First-principles data

formula	space group	system	theory	result	expt.
rutile HfO₂	-	spin polarization neglected	DFT-r2SCAN	theoretical E_g^dir 4.53 eV	HfO2 (monoclinic, P21/c): smallest direct gap = 5.61 eV (powder, 300 K, diffuse reflectance)
rhombohedral WO₃	R3c	-	DFT-HSE06	theoretical E_g^dir 3.66 eV; theoretical band gap with SOC 3.53 eV	WO3 (P21/c): smallest direct gap = 3.5 eV (direct optical gap, photoelectrochemical); WO3 (γ, monoclinic I): band gap = 2.6 eV (298 K)
monoclinic Li₄NbO₅	C2/c	-	DFT-HSE06	theoretical E_g^dir 2.71 eV	-
CaCeEuYBi2Au2O12	P1	-	DFT-r2SCAN	theoretical E_g^dir 0.11 eV	-
trigonal Cs₃Eu₂F₉	P3̄m1	-	DFT-HSE06	theoretical E_g^dir 4.99 eV	-
MgGa2GeO6	P-1	-	DFT-r2SCAN	theoretical E_g^dir 3.19 eV	-
rhombohedral YCrS₃	R3c	-	DFT-HSE06	theoretical E_g^dir 1.48 eV	-
monoclinic NaCrP₂S₆	P2₁/c	-	DFT-HSE06	theoretical E_g^dir 2.86 eV	-
Li5InO4	Pmmn	-	DFT-HSE06	theoretical E_g^dir 4.32 eV	-
cubic CsInCl₃	Fm3̄m	-	HSEsol	theoretical E_g^dir 2.85 eV; theoretical band gap with SOC 2.17 eV; D_calc 3.62 g/cm^3; energy relative to competing phases 25 meV atom⁻¹	CsInCl3 (charge-ordered distorted double perovskite, I4/m): optical gap = 3.0 eV (300 K, optical absorbance), optical gap = 2.9 eV (300 K, optical absorbance in diamond anvil cell)
orthorhombic NiPtS₂	Pmna	-	r2SCAN+rVV10	theoretical E_g^dir 0.17 eV	-
Sr3Sc2O6	R-3c	-	DFT-HSE06	theoretical E_g^dir 5.32 eV; D_calc 4.76 g/cm^3; energy relative to competing phases 29 meV atom⁻¹	-
rutile GeO₂	P4₂/mnm	-	DFT-HSE06	theoretical E_g^dir 3.74 eV	band gap = 4.6 eV (rutile, single crystal, spectroscopic ellipsometry)
monoclinic Sc₂SeS₂	C2/c	-	DFT-HSE06	theoretical E_g^dir 2.44 eV	-
orthorhombic W₂O₅I₂	Fmm2	-	r2SCANh	theoretical E_g^dir 1.43 eV; theoretical band gap with SOC 0.98 eV; D_calc 6.38 g/cm^3; energy relative to competing phases 21 meV atom⁻¹	-
monoclinic Cs₃RbPb₂Sn₂	Cc	-	DFT-HSE06	theoretical E_g^dir 1.32 eV	-
monoclinic BaKr₂F₆	C2/m	-	DFT-HSE06	theoretical E_g^dir 3.83 eV	-
monoclinic C₆Te₂F₁₂	P2₁/c	-	DFT-HSE06	theoretical E_g^dir 3.02 eV	-
orthorhombic BeGe₂P₂	P222	-	r2SCAN+rVV10	theoretical E_g^dir 0.69 eV	-
monoclinic CaCI	C2/m	-	DFT-HSE06	theoretical E_g^dir 3.90 eV	-
tetragonal MgMn₂N₂	P4₂/nmc	-	DFT-HSE06	theoretical E_g^dir 1.86 eV	-
triclinic SbBr₃Cl₆	P1̄	-	optB86b-vdW	theoretical E_g^dir 1.32 eV	-
triclinic B₂₆P₃	P1̄	-	DFT-HSE06	theoretical E_g^dir 2.25 eV	-
monoclinic Cs₂TlInS₄	C2	-	DFT-HSE06	theoretical E_g^dir 3.03 eV; D_calc 3.96 g/cm^3; energy relative to competing phases 49 meV atom⁻¹	-